Computed values

AlNb2Mo3Co7 [R3m] by PBEsol => volume per atom 12.5 Å3/atom
NaBiS2 [P4/mmm] by PBEsol => volume per atom 22.4 Å3/atom
HgMnTe2 [P-3m1] by PET-OMat-S (machine-learned potential) => volume per atom 29.9 Å3/atom
MoSb [P-6m2] by MACE-MPA-0 (machine-learned potential) => volume per atom 19.5 Å3/atom
Al2NP [R3m] by PBEsol => volume per atom 14.9 Å3/atom
NaTlIn2C2 [P-6m2] by r2SCAN => volume per atom 20.3 Å3/atom
Mg2PCl [R3m], ε_biax = -2.4% in the (0001) plane by MACE-MPA-0 (machine-learned potential) => volume per atom 24.7 Å3/atom
Na2HgSn [F-43m] by PBEsol => volume per atom 23.4 Å3/atom
MgZn3O4 [Amm2] by WC => volume per atom 12.3 Å3/atom
GeScSbSe2Te2 [I-4m2], under uniaxial strain of +1.2% in the [001] direction by PBE => volume per atom 28.8 Å3/atom
W4SeS7 [Cm], ε_biax = -2% in the (100) plane by PBE+D3(BJ) => volume per atom 17.1 Å3/atom
Sc2Ni2SnTe [R3m] by PET-OMat-S (machine-learned potential) => volume per atom 19.2 Å3/atom
CoNi3 [I4/mmm], under uniaxial strain of +3% in the [001] direction by MACE-MPA-0 (machine-learned potential) => volume per atom 11.1 Å3/atom
As2Sb2SeTe5 [Pm], +1% biaxial strain in the (001) plane by PBE+D3(BJ) => volume per atom 28.7 Å3/atom
rock-salt AgCl [Fm-3m], started as rocksalt by PBEsol => volume per atom 20.2 Å3/atom [expt.: volume = 21.33 Å³/atom (diffraction)]
Ni3Fe [R-3m], under uniaxial strain of +2% in the [11-20] direction by PBEsol => volume per atom 10.6 Å3/atom [expt.: unstrained Ni3Fe (Pm-3m): volume = 11.14 Å³/atom (diffraction)]
Cs6CoZnCl10 [I-42m], under uniaxial strain of -2.4% in the [110] direction by PET-OMat-S (machine-learned potential) => volume per atom 36.2 Å3/atom
Nb2AsP [Imm2], +1.6% biaxial strain in the (001) plane by vdW-DF-C09 => volume per atom 16.9 Å3/atom
NiO [Fm-3m] by rigid-ion Morse (force field) (remark: not the ground state) => volume per atom 9.2 Å3/atom [expt.: volume = 9.12 Å³/atom (diffraction)]
Co2PtPd [Pmmm], without spin polarization by PBE => volume per atom 13.0 Å3/atom
magnesium ferrite [Fd-3m] by rigid-ion Morse (force field) (remark: not the ground state) => volume per atom 10.3 Å3/atom [expt.: volume = 10.43 Å³/atom (diffraction)]
VRuO4 [Cmmm], under uniaxial strain of +1.2% in the [001] direction by vdW-DF-cx => volume per atom 10.0 Å3/atom
AlGa3AsP3 [R3m] by PET-OMAD-S (machine-learned potential) => volume per atom 20.8 Å3/atom
P [Cmce] by r2SCAN+D3(BJ) (remark: doubtful: it relaxed to a cell whose proportions differ from the given one's by over 8%) => volume per atom 19.4 Å3/atom [expt.: volume = 19.03 Å³/atom (293 K, diffraction)]
Zn3PAs [Pmm2] by MACE-MPA-0 (machine-learned potential) => volume per atom 19.8 Å3/atom
CuIn2 [I4/mmm] by PBE+D3(BJ) => volume per atom 19.9 Å3/atom
VCo2NiSi2 [Pmn21], P = 4 GPa by SevenNet-l3i5 (machine-learned potential) => volume per atom 11.4 Å3/atom
Cr2PBr2I [Pmm2], without spin polarization by r2SCAN+rVV10 => volume per atom 21.7 Å3/atom
TiW2NbSi4 [Pmm2] by WC => volume per atom 14.9 Å3/atom
InGaSbBi [R3m], +1.5% biaxial strain in the (10-10) plane by PET-MAD-S 1.6 (machine-learned potential) => volume per atom 34.3 Å3/atom
ScBiMn2O6 [R3] by SevenNet-l3i5 (machine-learned potential) => volume per atom 12.2 Å3/atom
MgCd3Zn3Se7 [R3m], ε_biax = +1.5% in the (0001) plane by PBEsol => volume per atom 25.8 Å3/atom